Computed values

TeSiO₄ (Cmmm) was studied in PBEsol, where its mean atomic volume equals 11.0 A^3/atom.
ZrTa3C4 (Pmm2) was studied in PET-OMat-S (machine-learned potential), where its mean atomic volume equals 12.0 A^3/atom.
Ga6N5P (P3m1) was studied in PET-MAD-S 1.6 (machine-learned potential), where its mean atomic volume equals 12.6 A^3/atom.
Within PW91, Zn₂SeTe (P3m1) (2 GPa) is found to have a mean atomic volume of 25.4 A^3/atom.
VCrMo2N4 (P-3m1) was studied in SevenNet-0 (machine-learned potential), where its mean atomic volume equals 9.4 A^3/atom.
Within PBE+D3(BJ), WMoS2Se2 (P3m1) (-2.4% biaxial strain in the (0001) plane) is found to have a mean atomic volume of 17.8 A^3/atom.
Within PBEsol, silicon(IV) oxide (SiO₂) (C2/c) is found to have a mean atomic volume of 15.2 A^3/atom. When it is measured, the volume is 17.22 Å³/atom (diffraction).
Ca₂CdGe (Fmmm) was studied in PET-OMat-S (machine-learned potential), where its mean atomic volume equals 25.8 A^3/atom.
Within PET-OMAD-S (machine-learned potential), Ta5N6 (P63/mcm) (+1% uniaxial strain along [11-20]) is found to have a mean atomic volume of 10.9 A^3/atom. Measurements on unstrained Ta5N6 (P63/mcm) find a volume of 10.92 Å³/atom (diffraction).
Within PW91, TiNbCSi (R3m) (6 GPa) is found to have a mean atomic volume of 13.3 A^3/atom.
CaIn₂ (P6₃/mmc) was studied in PBEsol, where its mean atomic volume equals 26.0 A^3/atom.
Within PBEsol, Ge₃Si (R3m) (-0.75% (0001) biaxial strain) is found to have a mean atomic volume of 21.7 A^3/atom.
Within PBEsol, Zr₄PtZn (C2/m) (+2% (001) biaxial strain) is found to have a mean atomic volume of 20.0 A^3/atom.
Within CHGNet 0.3.0 (machine-learned potential), CsCl-type LaHg (Pm-3m) (-1.5% biaxial strain in the (001) plane) is found to have a mean atomic volume of 30.1 A^3/atom. As measured, unstrained LaHg (Pm-3m) has a volume of 28.85 Å³/atom (diffraction).
Ca2SrSnF8 (P4mm) was studied in PBE+D3, where its mean atomic volume equals 16.0 A^3/atom.
monoclinic Ga2S3 (Cc) was studied in r2SCAN, where its mean atomic volume equals 22.0 A^3/atom. Experiment gives Ga2S3 (Cc) a volume of 21.34 Å³/atom (294 K, diffraction).